First-principles data

[DFT (r2SCAN)] YP (yttrium(III) phosphide) (Fm-3m, no. 225) (remark: without LO-TO splitting): ω_max(Γ) = 237 cm-1
[DFT (r2SCAN)] GeRu₂Ti (P4/mmm, no. 123) (remark: without LO-TO splitting): ω_max(Γ) = 321 cm-1
[PET-OMat-S (machine-learned potential)] CsCl-type MgY (remark: without LO-TO splitting): ω_max(Γ) = 220 cm-1
[DFT (r2SCAN)] Mo₃Ti (Cmmm, no. 65) (remark: without LO-TO splitting): ω_max(Γ) = 256 cm-1
[PET-OMat-S+D3(BJ) (machine-learned potential)] rock-salt barium monosulfide, ε_biax = +0.8% in the (001) plane (remark: without LO-TO splitting): ω_max(Γ) = 152 cm-1 [experiment: unstrained BaS (Fm-3m): highest zone-centre phonon = 150 cm⁻¹ (infrared reflection TO mode)]
[DFT (PBEsol)] Zr2HfC (P63/mmc) (remark: without LO-TO splitting): ω_max(Γ) = 558 cm-1
[DFT (PBEsol)] cubic barium metastannate, pressure: 10 GPa (remark: without LO-TO splitting): ω_max(Γ) = 697 cm-1 [experiment: BaSnO3 (cubic perovskite, Pm-3m): highest zone-centre phonon = 723 cm⁻¹ (single crystal, LO3 mode, flux-grown, far-IR spectroscopy)]
[PET-OMat-S (machine-learned potential)] L12 In₃Y, +1% biaxial strain parallel to (001), zero out-of-plane strain (remark: without LO-TO splitting): ω_max(Γ) = 148 cm-1
[PET-OMAD-S (machine-learned potential)] B1 magnesium monosulfide, pressure: 15 GPa (remark: without LO-TO splitting): ω_max(Γ) = 361 cm-1 [experiment: MgS (Fm-3m) at ambient pressure: highest zone-centre phonon = 240 cm⁻¹ (infrared spectroscopy)]
[DFT (r2SCAN)] C₂HfNb (P-6m2, no. 187) (remark: without LO-TO splitting): ω_max(Γ) = 682 cm-1
[PET-OMAD-S (machine-learned potential)] α-elemental tin, pressure: 2 GPa (remark: without LO-TO splitting): ω_max(Γ) = 194 cm-1 [experiment: Sn (alpha-Sn, diamond structure, Fd-3m): highest zone-centre phonon = 197 cm⁻¹ (film, Raman spectroscopy)]
[DFT (PBEsol)] AlCu (P6₃/mmc, no. 194) (remark: without LO-TO splitting): ω_max(Γ) = 288 cm-1